{"formula": "trigonal Sr3RuFe2O9", "sg": "P-3m1", "xc": "r2SCAN meta-GGA", "N(E) within ~0.4 eV of EF [states/eV per atom]": 0.178, "spin polarization around the Fermi energy [%]": 2.11, "largest atomic spin magnetic moment [μ_B]": 3.524}
{"formula": "triclinic PbFe2P4O14", "sg": "P-1", "case": "neutral vacant O site (Va_{O}) (site 5 of 7), relative to the pure elements, supercell of 42 atoms", "xc": "r2SCAN meta-GGA", "remark": "not the ground state", "ΔEf [eV]": 4.38}
{"formula": "trigonal PdNiCuIn2", "sg": "P3m1", "case": "substitutional Ag on the Pd site (Ag_{Pd}) (next to 4 Cu, 4 In and 3 Ni), doped with 25% silver", "xc": "DFT (PBEsol)", "N(E) within ~0.4 eV of EF [states/eV per atom]": 0.472}
{"formula": "Rb3TaS2Se2", "sg": "Fmm2", "xc": "HSE06 hybrid DFT", "calculated maximum gap around the Fermi energy [eV]": 3.274, "calculated gap between the highest occupied and lowest unoccupied levels [eV]": 3.274}
{"formula": "Zr3AlC2 MAX phase", "sg": "P63/mmc", "case": "Hf substituting for Zr (3-fold site), 1 in 24", "xc": "r2SCAN meta-GGA", "cell parameter a [Å]": 3.333, "c lattice constant [Å]": 19.92, "doped-site bond distance d_avg, averaged over the 3 nearest neighbours [Å]": 2.231, "change in cell volume per atom [%]": -0.207}
{"formula": "hexagonal TaNb2AlB8", "sg": "P6/mmm", "case": "substitutional vanadium on the Ta site, 1/4 substitution", "xc": "DFT (PBEsol)", "substitution energy E_sub [eV]": -0.14}
{"formula": "monoclinic Mn2Pd6Ag", "sg": "C2/m", "case": "(100) slab, 8.2 Å thick", "xc": "DFT (PBEsol)", "remark": "not the ground state", "N(E) within ~0.2 eV of EF [states/eV per atom]": 0.875, "spin polarization around the Fermi energy [%]": 6.80, "largest atomic spin magnetic moment [μ_B]": 4.141}
{"formula": "ScFeCo2C", "sg": "P4/mmm", "case": "neutral C vacancy, 30-atom cell", "xc": "DFT-LDA", "N(E) within ~0.4 eV of EF [states/eV per atom]": 0.880, "spin polarization around the Fermi energy [%]": -39.58, "net spin magnetic moment per cell [μ_B]": 9.992, "largest atomic spin magnetic moment [μ_B]": 1.904}
{"formula": "rhombohedral RhPt2Zn", "sg": "R-3m", "case": "(11-20) slab, 9.6 Å thick", "xc": "r2SCAN meta-GGA", "calculated Eg [eV]": 0.00}
{"formula": "orthorhombic Ba2In2O5", "case": "substitutional Al on the In site (Al_{In}) (4-fold site), 1/8 substitution", "xc": "DFT (PBEsol)", "calculated maximum gap around the Fermi energy [eV]": 1.172, "calculated gap between the highest occupied and lowest unoccupied levels [eV]": 1.172, "measured": "Ba2In2O5 (Ima2): optical gap 2.94 eV (at an unstated temperature, by diffuse reflectance spectroscopy, on a polycrystal)"}
{"formula": "orthorhombic Mg5Sc3", "sg": "Cmmm", "case": "neutral vacant Sc site (Va_{Sc}) (8-fold site), 32-atom supercell, Mg-rich conditions", "xc": "DFT-LDA", "remark": "doubtful: it includes the strain energy of another functional's geometry", "ΔEf [eV]": 1.02}
{"formula": "orthorhombic CoVO4", "sg": "Cmcm", "case": "(110) slab, 13.5 Å thick", "xc": "r²SCAN+rVV10", "remark": "doubtful: the run may have ended in a false, metastable or unconverged electronic or spin state", "net spin moment [μB/atom]": 0.55}
{"formula": "cubic ZrTi3Ni4Ge4", "sg": "P-43m", "xc": "PBE0", "modulus of rigidity (Hill average) [GPa]": 94.51, "Hill-averaged Young's modulus [GPa]": 237.3, "highest Γ-point phonon frequency of the simulation cell [cm⁻¹]": 298.0, "formation energy referenced to the F-43m phases of TiNiGe and ZrNiGe [meV per atom]": 18.09, "Voigt-Reuss-Hill Poisson ratio ν_VRH": 0.256, "longitudinal wave velocity of the polycrystalline aggregate [km/s]": 6.442}
{"formula": "orthorhombic LaSO", "sg": "Cmce", "case": "substitutional Cl on the S site (Cl_{S}), doped with 12.5% chlorine", "xc": "vdW-DF-cx", "calculated gap between the highest occupied and lowest unoccupied levels [eV]": 0.000}
{"formula": "hexagonal ZrPtSi", "sg": "P63mc", "xc": "r2SCAN meta-GGA", "N(E) within ~0.2 eV of EF [states/eV per atom]": 0.220}
{"formula": "BaAu2SnS4", "sg": "C2221", "case": "Pb substituting for Sn, 1 in 4", "xc": "HSE06 hybrid DFT", "calculated maximum gap around the Fermi energy [eV]": 1.333, "calculated gap between the highest occupied and lowest unoccupied levels [eV]": 1.333}